According to r²SCAN+D3(BJ)-ATM, Li3NbO4 (space group I4/mmm) (-1.5% biaxial strain in the (110) plane) has an energy relative to the unstrained structure of 3.260 meV/atom and an average in-plane stress (tensile positive) of -4.040 GPa.

At the r2SCAN level, Ga4SeSTe4 (space group P1) shows an average electronic part of the relative permittivity of 7.728 and an isotropically averaged refractive index n(λ → ∞) of 2.780.

At the PBEsol level, Mg$_{2}$SnSiN$_{4}$ (space group I$\bar{4}$2m, No. 121) shows a conduction-band effective mass of 0.23 mₑ.

At the SOGGA level, V5RhSi2 (space group P-4m2) shows a density of electronic states g(E) within roughly 0.2 eV on either side of the Fermi level of 0.697 states/eV per atom.

According to PET-OMAD-S (machine-learned potential), WVSi2 (space group P4mm) has an enthalpy of formation of -0.39 eV atom⁻¹.

At the PBEsol level, Ag$_{7}$Sn (space group Fm$\bar{3}$m, No. 225) (under biaxial strain of +1% in the (111) plane) shows a lowest optical phonon frequency at Γ (imaginary shown as negative) of 62.98 1/cm.

At the PET-OMat-S (machine-learned potential) level, V$_{4}$C (space group I4$_{1}$/amd, No. 141) shows an enthalpy of formation of -0.21 eV atom⁻¹.

According to PBEsol, Fe$_{3}$CoNi$_{2}$ (space group Pmmm, No. 47) has an enthalpy of formation of -0.01 eV atom⁻¹.

According to rev-vdW-DF2, AgBO$_{2}$ (space group C2/m, No. 12) has an enthalpy of formation of -1.59 eV atom⁻¹.

At the SevenNet-l3i5+D3(BJ) (machine-learned potential) level, Zn$_{2}$Al$_{2}$Se$_{5}$ (space group P$\bar{3}$m1, No. 164) shows a bulk elastic modulus of 38 GPa.

Experiment gives SrAl2H2 (P-3m1) a volume of 16.75 Å³/atom (diffraction). According to PET-OMAD-S (machine-learned potential), SrAl$_{2}$H$_{2}$ (space group P$\bar{3}$m1, No. 164) has an average volume per atom of 16.0 Å^3/atom.

At the r2SCAN level, YScIn$_{2}$N$_{4}$ (space group P4/mmm, No. 123) (under biaxial strain of +2.4% in the (001) plane) shows an out-of-plane strain normal to (001) of -1.720 %.